Computed values

- HfZr2Cu in P4/mmm, #123: MACE-MPA-0 (machine-learned potential) volume 20.1 Å³ per atom
- Rh2Ir5Pt in C222, #21: MACE-MPA-0 (machine-learned potential) volume 14.4 Å³ per atom
- Ga5PAs2Sb2 in I-4m2, #119: DFT (PBEsol) volume 24.4 Å³ per atom
- V3B4 in Immm, #71: r2SCAN meta-GGA volume 8.4 Å³ per atom; vs experimental value: volume 8.62 Å³/atom (295 K, diffraction)
- Ba2SrCa in P4mm, #99: PET-OMat-S (machine-learned potential) volume 55.5 Å³ per atom
- Na6AsBi in P-6m2, #187: r2SCAN meta-GGA volume 27.7 Å³ per atom
- Hf3RhAu2Al3 in P-62m, #189: DFT (PBEsol) volume 17.4 Å³ per atom
- SrAg2S2 in P-3m1, #164: HSE06 hybrid DFT volume 22.4 Å³ per atom
- ZnHg3Ge2Te8 in C2: PET-OMAD-S (machine-learned potential) volume 31.0 Å³ per atom
- Pd3AuBi6Sb2 in R-3, #148: SevenNet-0 (machine-learned potential) volume 26.4 Å³ per atom
- MgMnRhPt in F-43m: DFT (PBEsol) volume 14.2 Å³ per atom
- HfPt2Au in P4/mmm: r2SCAN meta-GGA volume 17.1 Å³ per atom
- La3YBi2Sb2 in Cmmm, #65: r2SCAN meta-GGA volume 34.7 Å³ per atom
- Pt2CuGa in P4/mmm, #123: HSE06 hybrid DFT volume 14.0 Å³ per atom
- Sc2BiSbS4 in C2, #5: r2SCAN-L volume 24.2 Å³ per atom
- V3Mn2ReCo3Pt3 in P-1, #2: r2SCAN meta-GGA (remark: doubtful) volume 13.4 Å³ per atom
- Nb6SnWS16 in Pm, #6: rev-vdW-DF2 volume 19.7 Å³ per atom
- Sc2Ni3Cu3 in R32: r2SCAN meta-GGA volume 13.5 Å³ per atom
- Ni3AgCu4 in Pmm2, #25: HSE06 hybrid DFT (remark: doubtful) volume 12.8 Å³ per atom
- Ga4AsPSb2 in P-1, #2: r2SCAN meta-GGA volume 20.7 Å³ per atom
- CoPS in Pmn21, #31: DFT (PBEsol) volume 13.0 Å³ per atom
- Zn3CdSi4As8 in C2, #5: DFT (PBEsol) volume 22.0 Å³ per atom
- ZrTiNb2N4 in P3m1, #156: r2SCAN+D3(BJ)-ATM volume 10.6 Å³ per atom
- SrCaMo2O8 in I-4, #82: r2SCAN meta-GGA volume 13.8 Å³ per atom